{"compound": "AuMgSc₂", "space_group": "P4/mmm", "method": "r2SCAN", "resistivity–mean free path product along the worst axis [×10⁻¹⁶ Ω m²]": 66.5}
{"compound": "ordered Sn₀.₁₂₅Ge₀.₈₇₅", "space_group": "P4̄3m", "method": "r2SCAN", "calculated band gap [eV]": 0.00, "measured": "Sn0.125Ge0.875 (alloy, Fd-3m): band gap = 0.44 eV (film, 295 K, micro-photoluminescence peak of the direct band-edge emission)"}
{"compound": "Mg₃Cs₂SiAs₄", "space_group": "C222", "method": "r2SCAN+rVV10 shifted to the HSE06 gap", "refractive index in the long-wavelength limit": 2.62, "electronic contribution to the dielectric constant": 6.86, "refractive index at a wavelength of 589 nm": 3.02, "zero-frequency electronic birefringence Δn(0)": 0.139, "Δn at 589 nm": 0.177, "direct absorption edge (α = 1 μm⁻¹) [eV]": 2.10}
{"compound": "SrGe₂P₂", "space_group": "P4₂mc", "method": "r2SCAN", "bulk/shear modulus ratio": 1.80, "compressional wave velocity [km s⁻¹]": 4.85, "v_t [km s⁻¹]": 2.74, "Debye-averaged speed of sound [km s⁻¹]": 3.04, "Debye characteristic temperature [K]": 316, "minimum lattice thermal conductivity κ_min [W/(m K)]": 0.70}
{"compound": "ZnAuHf₂", "space_group": "P4/mmm", "method": "r2SCAN", "Im ε_inter at ħω = 0.5 eV": 56, "Im ε_inter at ħω = 0.75 eV": 43, "Im ε_inter at ħω = 1 eV": 28, "Im ε_inter at ħω = 1.25 eV": 19, "Im ε_inter at ħω = 1.5 eV": 14, "Im ε_inter at ħω = 2 eV": 11}
{"compound": "Ru₂Mg₂Ge", "space_group": "P4/mbm", "method": "r2SCAN", "mean interband ε″ (800–2500 nm)": 17}
{"compound": "C₅HBrClN₃S", "space_group": "P2₁/c", "method": "r2SCAN+rVV10", "S quadrupolar coupling constant C_Q (absolute value) [MHz]": 32.7, "highest pure quadrupole resonance frequency of sulfur [MHz]": 16.4, "principal EFG component V_zz at the Br site [×10²¹ V/m²]": 79.1, "EFG asymmetry parameter η at the Br site": 0.11, "Br quadrupolar coupling constant C_Q (absolute value) [MHz]": 590, "highest pure quadrupole resonance frequency of bromine [MHz]": 296}
{"compound": "GaSc₄O", "space_group": "Cmcm", "method": "r2SCAN", "density of states at the Fermi energy [per eV per atom]": 0.64}
{"compound": "Pb₃La₄", "space_group": "I4̄3d", "method": "r2SCAN", "density of states at the Fermi energy [per eV per atom]": 0.050}
{"compound": "C₃₂H₂₆CrN₆S₈", "space_group": "P1̄", "method": "r2SCAN+rVV10", "calculated lowest direct bandgap [eV]": 1.11}
{"compound": "K2TaCl6", "space_group": "I4/mmm", "method": "r2SCAN+rVV10 shifted to the HSE06 gap", "refractive index for 589 nm light polarised normal to the c axis": 1.86, "index of refraction for c-polarized light (589 nm)": 1.88, "measured": "K2TaCl6 (phase not stated): refractive index = 1.789"}
{"compound": "Zn₂O₅S", "space_group": "C2/m", "method": "r2SCAN", "elastic stiffness constant C44 [GPa]": 27.5, "elastic stiffness constant C55 [GPa]": 29.9, "elastic stiffness constant C66 [GPa]": 30.5, "elastic stiffness constant C15 [GPa]": 12.7, "elastic stiffness constant C25 [GPa]": 39.9, "elastic stiffness constant C35 [GPa]": 33.9}
{"compound": "CrAgSe₂", "space_group": "R3̄m", "method": "HSE06", "calculated band gap [eV]": 1.24, "measured": "CrAgSe2 (ordered layered phase, R3m): band gap = 0.5 eV (single crystal, optical conductivity from reflectivity)"}
{"compound": "MnTlKF₆", "space_group": "P3̄1c", "method": "r2SCAN+U", "magnetization M [μ_B/atom]": 0.56}
{"compound": "PuBa₂Rb₃O₆", "space_group": "C2/m", "method": "r2SCAN", "atomic volume [Å^3/atom]": 20.3}
{"compound": "TaSrON₂", "space_group": "C2/m", "method": "r2SCAN", "shortest N–N bond length [Å]": 1.36, "first-neighbor distance r(Ta–O) [Å]": 1.87, "first-neighbor distance r(Ta–N) [Å]": 1.96, "first-neighbor distance r(Sr–O) [Å]": 2.45}